First-principles data

MoW2Ge (Ama2, no. 40) by mBEEF (remark: doubtful: it includes the strain energy of another functional's geometry) → ΔE_f 0.03 eV atom⁻¹
HfNi6Ge6 (P6/mmm, no. 191) by optB88-vdW → density of electronic states g(E) within roughly 0.4 eV on either side of the Fermi level 0.620 states/eV per atom
Ta2Fe3Ni4 (C2/m, no. 12) by vdW-DF-cx → density of electronic states g(E) within roughly 0.2 eV on either side of the Fermi level 0.987 states/eV per atom, spin polarisation of the electronic states near the Fermi level -38.84 %, largest atomic spin magnetic moment 2.038 Bohr magnetons
Be2Cd3SSe4 (Imm2) by PET-MAD-S 1.6+D3(BJ) (machine-learned potential) → cell volume per atom 22.5 Å^3/atom
Pt2NiSn (P4/mmm, no. 123) by DFT-LDA → cell volume per atom 14.7 Å^3/atom
TiWMn4 (F-43m, no. 216) by GGA-PBEsol → density of electronic states g(E) within roughly 0.2 eV on either side of the Fermi level 1.582 states/eV per atom
SrNbO3 (P63mc, no. 186), at 15 GPa by HSEsol → cell volume per atom 12.4 Å^3/atom [measured: SrNbO3 (Pnma) at ambient pressure: volume = 13.07 Å³/atom (diffraction)]
Xe (Im-3m, no. 229) by r2SCAN+D3(BJ) → cell volume per atom 62.9 Å^3/atom